1. copper platinum telluride CuPtTe4 (P2/m): r2SCAN+rVV10 magnetic moment per atom 0.00 μB per atom
2. Ba3CuAu2 intermetallic (Pnma): r2SCAN+rVV10 modulus of rigidity 12 GPa, Young's modulus 32 GPa
3. Cu2SnSe2S (Cc): r²SCAN E_f -0.37 eV atom⁻¹
4. indium selenide In5Se (C2/m), (110) slab: r²SCAN E_surf 0.36 J/m²
5. ThBi2 intermetallic (Pnma), (101) slab: r²SCAN work function 3.56 eV
6. erbium copper selenide ErCu3Se3 (P-31m): HSE06 (remark: 4f levels left out) calculated band gap 2.01 eV
7. lutetium scandium nitride LuScN2 (R-3m): HSE06 calculated band gap 0.84 eV
8. lutetium aluminum molybdenum oxide Lu17Al6MoO36 (P1): r²SCAN (remark: the magnetic order is undecided) maximum local magnetic moment 1.69 μB, μ_0M_s 0.05 T, min(E_non-FM) − EFM 0.0 meV per magnetic atom
9. cesium indium fluoride Cs3InF6 (Fm-3m): r2SCAN+rVV10 calculated band gap 6.00 eV
10. C (Immm): r2SCAN+rVV10 modulus of rigidity 36 GPa, Young's modulus 86 GPa; vs measured: C (diamond, Fd-3m): shear modulus 532.6 GPa (single crystal, GHz-ultrasonic interferometry), Young's modulus 1200 GPa (298 K)
11. tetradymite (Bi2Te2S) (R-3m), scheme: MBD-FI, parts: layers: HSE06 without dispersion (on r2SCAN+rVV10's structures) HSE06 exfoliation energy without dispersion correction 0.8 meV/Å^2
12. Y16Mo15O48Se (P-1): r2SCAN+U E_f -2.89 eV atom⁻¹
13. Ruddlesden-Popper Ba2SnO4 (I4/mmm): r²SCAN modulus of rigidity 56 GPa, Young's modulus 144 GPa
14. Y4GeN3 (P6_3/mmc): r²SCAN bulk modulus B 133 GPa
15. PbAs2O6 (P-31m): the study of doping limits (r2SCAN, against HSE06's band edges) n-type doping limit (E_CBM − EF) 1.03 eV, p-type pinning level E_pin − E_VBM 0.61 eV
16. Y5Si2B8 (P4/mbm): r²SCAN density 4.59 g/cc, energy relative to competing phases -16 meV atom⁻¹, cohesive energy (E_coh) 6.04 eV atom⁻¹, DOS(EF) 0.29 per eV per atom